| compound | space group | case | theory | remark | average volume per atom [Å³/atom] | observed |
|---|---|---|---|---|---|---|
| RhAg₂CuAl₄ | P3m1, trigonal | - | DFT-HSE06 | - | 15.7 | - |
| YGa₃Al₂ | P-3m1, trigonal | - | MACE-MPA-0 (machine-learned potential) | - | 19.1 | - |
| Cd₄ZnS₄Se | R3m, rhombohedral | - | DFT-PBEsol | - | 24.2 | - |
| InS | Pnnm | +0.5% biaxial strain in the (001) plane | vdW-DF2 | - | 28.4 | unstrained InS (Pnnm): volume 23.29 Å³/atom (diffraction) |
| Pb₄MgS₄Se | R-3m, rhombohedral | - | MACE-MPA-0 (machine-learned potential) | - | 25.9 | - |
| Y₂SbTe | P4/mmm, tetragonal | - | PET-OMAD-S (machine-learned potential) | - | 28.2 | - |
| Zr2Ru3Sn | P-3m1 | - | DFT-PBEsol | - | 16.6 | - |
| Nb₄InB₂P | P-6m2, hexagonal | - | DFT (LDA) | - | 14.8 | - |
| TiZn | Cmmm | - | DFT-PBEsol | - | 14.9 | - |
| SnGe3O4 | I4mm | - | rVV10 | - | 16.0 | - |
| Mg₅ZnO₆ | P4/mmm, tetragonal | under biaxial strain of +2% in the (001) plane | DFT-r2SCAN | - | 9.6 | - |
| VRh | Cmmm, orthorhombic | - | DFT-r2SCAN | - | 13.4 | VRh (P4/mmm): volume 13.58 Å³/atom (diffraction) |
| Ta₂PdSb₃ | P-4m2, tetragonal | - | OFR2 | - | 20.0 | - |
| In7Sn2 | P-31m | - | OFR2 | - | 25.8 | - |
| CdMg₄SSe₄ | I-4m2, tetragonal | - | PET-OMAD-S (machine-learned potential) | - | 25.8 | - |
| Ga₂AlB₂Sb₅ | Cm, monoclinic | - | B3LYP | - | 25.2 | - |
| AgZn2I5 | P1 | at 4.5 GPa | r2SCAN+D3(BJ)-ATM | - | 30.0 | - |
| La₂MoWN₆ | Pm, monoclinic | - | SevenNet-l3i5 (machine-learned potential) | doubtful | 13.6 | - |
| La₆As₃P | Cm, monoclinic | +1.5% uniaxial strain parallel to [100] | SevenNet-0 (machine-learned potential) | - | 32.7 | - |
| ZrNbAl₃Ga | R3m, rhombohedral | - | DFT-r2SCAN | - | 16.4 | - |
| TiN (titanium nitride) | - | - | DFT-r2SCAN | - | 9.5 | volume 9.49 Å³/atom (diffraction) |
| BaNiF₆ (barium hexafluoronickelate(IV)) | R-3m, rhombohedral | - | r2SCAN+rVV10 | - | 13.2 | - |
| Li₂CaOS | P4/mmm, tetragonal | - | HSE12s | - | 14.4 | - |
| V₆Nb | R-3, rhombohedral | - | DFT-r2SCAN | - | 14.0 | - |